| compound | space group | system | functional | remark | result | lab value |
|---|---|---|---|---|---|---|
| B$_4$PAs$_2$Sb | Pmm2 | (100) plane strained biaxially by +0.5% | r2SCAN | - | strain energy 0.738 meV per atom; direction-averaged in-plane stress σ$_{ip}$ (positive for tension) 1.745 GPa | - |
| CaYAu$_2$Li$_2$ | Cm | - | HISS | - | calculated energy band gap 0.00 eV | - |
| indium phosphide | - | under +3.6% shear between [110] and [001] | GFN1-xTB (tight binding) | - | strain energy 3.569 meV per atom; shearing stress (τ) 1.205 GPa | - |
| Au$_2$MgSiSe$_2$Te$_2$ | C2 | same cell size and shape as Au$_2$CdSiSe$_2$Te$_2$ | B3LYP | - | calculated direct gap E$_g$,dir 1.897 eV | - |
| Co$_4$NiPtGa$_6$ | I4/mmm | - | r2SCAN | doubtful: the cell and its end members may not have kept one structure | mixing energy relative to Co$_2$NiGa$_3$ and Co$_2$PtGa$_3$ in the P4/mmm structure -1.909 meV per atom | - |
| ordered CdS$_{0.5}$Se$_{0.5}$ | P6$_3$mc | - | GW (G₀W₀@HSE06) | - | calculated energy band gap 2.00 eV | - |
| CdHg$_6$Te$_7$ | R3m | same cell size and shape as MgHg$_6$Te$_7$ | rev-vdW-DF2 | - | calculated energy band gap 0.00 eV | - |
| ordered FeSi$_{0.5}$Ge$_{0.5}$ | P4/mmm | - | PBEsol | - | length of lattice vector a 3.956 Å; lattice constant c 2.798 Å; mass density 8.053 g/cm³; mean NN distance 2.423 Å | - |
| sodium nickel oxide | P2$_1$/c | - | PBEsol | - | density of states within about 0.4 eV of the Fermi energy 0.320 states/eV per atom; degree of spin polarisation around E$_F$ 70.88 %; highest spin magnetic moment among all atomic sites 0.721 Bohr magnetons | NaNiO2 (monoclinic Jahn-Teller distorted layered structure, C2/m): ordered moment = 1 μB (powder, for Ni, neutron diffraction) |
| YAl$_2$Ge$_2$ | P$\bar{3}$m1 | - | vdW-DF2 | - | density of states within about 0.2 eV of the Fermi energy 0.328 states/eV per atom | - |
| NbTiCN | P2/m | same cell size and shape as VTiCN | HSE06 | - | density of states within about 0.2 eV of the Fermi energy 0.234 states/eV per atom | - |
| ordered Mg$_{0.25}$Cd$_{0.5}$Zn$_{0.25}$Te | R3m | - | GAM | - | directional harmonic mean hole mass ⟨1/m$_h$*⟩⁻¹ 0.217 m_e; G$_{VRH}$ 13.97 GPa; E$_{VRH}$ 36.33 GPa; elastic constant C$_{11}$ 50.97 GPa; elastic constant C$_{12}$ 20.93 GPa | - |
| YZrIr$_2$Al | I$\bar{4}$m2 | +1.2% uniaxial strain parallel to [001] | HSE06 | - | atomic volume 19.8 Å³/atom | - |
| SrMgPCl | P3m1 | - | r2SCAN | - | formation energy -1.68 eV/atom | - |
| HfZr$_2$Co$_3$Zn$_3$In$_3$ | Imm2 | (001) plane strained biaxially by +1.5% | vdW-DF-cx | - | atomic volume 16.0 Å³/atom | - |
| Cs$_2$Cd$_2$SnTe$_4$ | C2/m | - | PET-MAD-S 1.6 (machine-learned potential) | - | formation energy -0.81 eV/atom | - |
| Hf$_6$NiPt | Pm$\bar{3}$ | - | r2SCAN | - | mass density 14.36 g/cm³; mean NN distance 2.743 Å; length of lattice vector a 5.350 Å; average distance from the Hf site to its 14 nearest neighbors 3.109 Å | - |
| AgCaScF$_6$ | P3 | - | PBEsol | - | electron effective mass 0.68 m_e | - |
| MgPb$_3$SnTe$_5$ | R3m | - | LDA | - | electron effective mass 0.13 m_e | - |
| thallium hexafluorophosphate | R$\bar{3}$m | (0001) plane strained biaxially by +1.6% | PBEsol | without LO-TO splitting | highest phonon wavenumber at q = 0 (without LO–TO splitting) 781 1/cm | - |
| ordered Mg$_{0.5}$Cd$_{0.5}$SiAs$_2$ | I$\bar{4}$ | - | PBEsol | without LO-TO splitting | highest phonon wavenumber at q = 0 (without LO–TO splitting) 386 1/cm | - |
| ordered ZnGa$_{1.5}$Al$_{0.5}$O$_4$ | R$\bar{3}$m | (0001) plane strained biaxially by -1.5% | HSE06 | - | calculated energy band gap 4.85 eV | - |
| ordered AlP$_{0.5}$As$_{0.25}$Sb$_{0.25}$ | Amm2 | (001) plane strained biaxially by +1.5% | LDA | - | strain energy 3.411 meV per atom; direction-averaged in-plane stress σ$_{ip}$ (positive for tension) 1.601 GPa | - |
| HfGe$_4$SiN$_8$ | R3m | - | SCAN+rVV10 | - | calculated direct gap E$_g$,dir 1.909 eV | - |